First-principles data

chalcopyrite silver gallium sulfide by RPBE (remark: of the electrons alone, at long wavelengths) -> refractive index 2.63, birefringence 0.0374 [measured: refractive index = 2.4 (chalcopyrite), size of the birefringence = 0.054 (ne < no)]
tetragonal potassium azide, geometry: r2SCAN by r2SCAN with independent particles and r2SCAN's gap, at 589 nm -> refractive index 1.85, birefringence 0.529 [measured: size of the birefringence = 0.14 (at 589 nm, approximate value)]
triclinic silver molybdenum oxide (Ag₆Mo₁₀O₃₃) [No. 2] by HSEsol (remark: it relaxed far from the starting structure; of the electrons alone, at long wavelengths) -> refractive index 2.06, birefringence 0.188
YAG (Y3Al5O12) [Ia-3d] by DFT (r2SCAN) (remark: of the electrons alone, at long wavelengths) -> refractive index 1.84, birefringence 0.000 [measured: refractive index = 1.82 (garnet, transparent region)]
orthorhombic barium sulfate [No. 62] by HSE06+D3 (remark: of the electrons alone, at long wavelengths) -> refractive index 1.64, birefringence 0.0135 [measured: refractive index = 1.636 (barite), size of the birefringence = 0.012 (barytes, at 589 nm, gamma minus alpha)]
parascandolaite (potassium magnesium fluoride) by HSE06+D3 (remark: of the electrons alone, at long wavelengths) -> refractive index 1.41, birefringence 0.000 [measured: refractive index = 1.404 (at 632.8 nm)]
rock-salt silver chloride [No. 225], based on the r²SCAN-rVV10 crystal structure by DFT (r2SCAN) (remark: of the electrons alone, at long wavelengths) -> refractive index 2.14, birefringence 0.000 [measured: refractive index = 2.071 (chlorargyrite, at 589 nm)]
huanzalaite (magnesium tungstate) by BLYP (remark: of the electrons alone, at long wavelengths) -> refractive index 2.07, birefringence 0.235 [measured: refractive index = 2.0478 (at 633 nm, middle principal value, prism coupler)]
kyawthuite (bismuth antimonate) by RPBE (remark: of the electrons alone, at long wavelengths) -> refractive index 2.35, birefringence 0.189
orthorhombic lithium magnesium vanadium oxide (LiMgVO₄) [No. 63] by r2SCANh (remark: of the electrons alone, at long wavelengths) -> refractive index 1.82, birefringence 0.0252
BiCu₃O₂(SeO₃)₂Cl francisite, based on the r²SCAN-rVV10 crystal structure by r2SCAN+rVV10 with independent particles and HSE06's gap, at 589 nm -> refractive index 2.06, birefringence 0.0776
rock-salt SrS [Fm-3m] by B3LYP (remark: of the electrons alone, at long wavelengths) -> refractive index 2.02, birefringence 0.000 [measured: refractive index = 2.107 (B1, at 589 nm)]
ilmenite nickel titanate [No. 148] by hybrid DFT (HSE06) (remark: of the electrons alone, at long wavelengths) -> refractive index 2.25, birefringence 0.147
B3 aluminum arsenide by revPBE (remark: of the electrons alone, at long wavelengths) -> refractive index 3.07, birefringence 0.000 [measured: refractive index = 2.97 (300 K)]
geikielite (magnesium titanate) by BLYP (remark: of the electrons alone, at long wavelengths) -> refractive index 2.16, birefringence 0.306 [measured: refractive index = 2.19 (geikielite (hexagonal), mean index)]
trigonal barium tantalum oxide (Ba₅Ta₄O₁₅) [No. 164] by revPBE+D3 (remark: of the electrons alone, at long wavelengths) -> refractive index 2.17, birefringence 0.119
CdCl2-type cobalt chloride [No. 166], geometry from r2SCAN+U with rVV10 dispersion by r2SCAN+U+rVV10 with independent particles and r2SCAN+U+rVV10's gap, at 589 nm -> refractive index 2.01, birefringence 0.0844 [measured: refractive index = 1.51 (at 630 nm)]
wolframite-type magnesium molybdate by DFT (PBE) (remark: of the electrons alone, at long wavelengths) -> refractive index 2.18, birefringence 0.280 [measured: MgMoO4 (C2/m): refractive index = 1.82 (powder, at 589 nm, least principal value, grain immersion in white light)]
CaFeSi2O6 [C2/c] by PBEsol+U (remark: of the electrons alone, at long wavelengths, on the crystal relaxed again in that, with a U of 3.5 eV on Fe) -> refractive index 1.83, birefringence 0.0353 [measured: refractive index = 1.758 (powder, white light), size of the birefringence = 0.025 (hedenbergite, single crystal, at 589 nm, natural mineral, gamma minus alpha)]
β-lead fluoride by DFT (r2SCAN) (remark: of the electrons alone, at long wavelengths) -> refractive index 1.78, birefringence 0.000 [measured: refractive index = 1.818 (cubic, single crystal, at 400 nm)]
wulfenite (lead molybdate) [No. 88], geometry: r2SCAN by r2SCAN with independent particles and HSE06's gap, at long wavelengths -> refractive index 2.27, birefringence 0.0816 [measured: refractive index = 2.3 (mean index), size of the birefringence = 0.122 (wulfenite, at 589 nm)]
ZrSiO4 [I41/amd] by hybrid DFT (HSE06) (remark: of the electrons alone, at long wavelengths) -> refractive index 1.92, birefringence 0.0560 [measured: refractive index = 1.95 (zircon, average), size of the birefringence = 0.06 (zircon, single crystal, high zircon (non-metamict))]
α-zinc molybdate by hybrid DFT (HSE06) (remark: of the electrons alone, at long wavelengths) -> refractive index 1.80, birefringence 0.0542
rock-salt KBr [Fm-3m] by DFT (PBE) (remark: of the electrons alone, at long wavelengths) -> refractive index 1.58, birefringence 0.000 [measured: refractive index = 1.54 (infrared window material)]